Simulation summary

Q: What does DFT-r2SCAN give for Ge7C (Pmm2) (+2% biaxial strain in the (010) plane)?
A: The cell volume per atom is 20.4 Å³/atom.

Q: What does DFT-r2SCAN give for IrCu6 (R-3m)?
A: The cell volume per atom is 12.1 Å³/atom.

Task: estimate the DFT-HSE06 result for Y6WS12 (R-3).
Answer: cell volume per atom 23.1 Å³/atom

Q: What does DFT-HSE06 give for K2SF2Cl4 (I4/mmm)?
A: The cell volume per atom is 24.1 Å³/atom.

Task: estimate the DFT-PBEsol result for Au3Cu (Pmmn).
Answer: cell volume per atom 15.7 Å³/atom
Measurements on Au3Cu (Pm-3m) find a volume of 15.76 Å³/atom (diffraction).

Q: What does DFT-PBEsol give for NdBi2O4Cl (P4/mmm)?
A: The cell volume per atom is 16.8 Å³/atom.
In experiments on it, the volume is 17.16 Å³/atom (diffraction).

Task: estimate the r2SCAN+rVV10 result for Zr5Se8Te2 (P3m1) (-1% biaxial strain in the (0001) plane).
Answer: cell volume per atom 26.3 Å³/atom

Task: estimate the DFT-PBEsol result for Sc8AsPBi6 (Immm).
Answer: cell volume per atom 24.3 Å³/atom

Task: estimate the DFT-r2SCAN result for HfGeN2O (Cc).
Answer: cell volume per atom 17.0 Å³/atom

Task: estimate the HSE06+D3 result for C6H4F4Br2P2 (P-1) (at 3 GPa).
Answer: cell volume per atom 13.2 Å³/atom

Q: What does DFT-PBEsol give for V2SnO6 (P-31m) (no spin)?
A: The cell volume per atom is 10.4 Å³/atom.

Q: What does MACE-MPA-0+D3(BJ) (machine-learned potential) give for C5H5N3O (P-1) (at 8 GPa)?
A: The cell volume per atom is 7.7 Å³/atom.
As measured, C5H5N3O (P-1) at ambient pressure has a volume of 9.55 Å³/atom (10 K, diffraction).